Simulation summary

| Compound | Symmetry | Case | Method | Remark | Result | observed |
|---|---|---|---|---|---|---|
| SnGe2SeTe2 | P3m1 | S substituting for Te (3-fold site), 1 in 8 | GGA-PBE | - | substitution energy -0.1 eV | - |
| BiSbSeTe₂ | R3m | - | SevenNet-l3i5+D3(BJ) (machine-learned potential) | - | c44 25.85 GPa | - |
| diamond (C) | - | (111) slab, H-passivated thin film, t = 14.4 Å | GGA-PBE | - | electron affinity 0.9 eV | - |
| anticotunnite Cs₂Se | - | - | HSE | - | calculated widest gap in the density of states around EF 2.951 eV; calculated HOMO-LUMO gap 2.951 eV | - |
| CoPtAgAl(110) | F-43m | t_film = 4.3 Å | EAM (force field) | - | surface energy 1.2 J m-2 | - |
| HfTiO4 | P21212 | (010) surface, 7.6 Å film | revPBE | - | electron affinity 3.5 eV | - |
| monoclinic InSe | - | 2D slab, 2-layer-thick film | r²SCAN+D3(BJ) | - | electron affinity 3.8 eV | InSe (layered, R3m): electron affinity = 4.45 eV (few layers) |
| SnGeO₄ | I4₁md | - | GGA-PBE | - | calculated band gap 0.8 eV | - |
| Sn₃SiGe₄ | P-43m | Sb replacing Sn, 1/12 substitution | r²SCAN+rVV10 | doubtful | density of states within about 0.4 eV of the Fermi energy 0.143 states/eV per atom | - |
| HfZrO4 | P21 | - | HSE06@PBE | - | calculated band gap 6.1 eV | - |
| RbSbF₆(11-20) | R-3 | t_film = 7.7 Å | r²SCAN+D3(BJ)-ATM | - | surface energy 0.2 J m-2 | - |
| fluorite-type Al₂Cu | - | neutral Cu monovacancy, 24-atom supercell | vdW-DF-C09 | - | density of states within about 0.4 eV of the Fermi energy 0.299 states/eV per atom | - |
| CuAu-ordered InGaSb2 | P-4m2 | neutral In vacancy, 32-atom cell, from the pure elements | PET-OMat-S (machine-learned potential) | - | formation enthalpy 1.9 eV | - |
| Nb3Zr2N5 | C2/m | - | SevenNet-0 (machine-learned potential) | - | atomic volume 12 A^3/atom | - |
| SnSSe | P3m1 | - | PBE+D3(BJ) | - | unit cell dimension a 3.754 Å; lattice parameter c 17.71 Å | - |
| Mg8ZnCdO10 | C2/m | - | GGA-PBEsol | - | formation energy from the elements -2.5 eV/atom | - |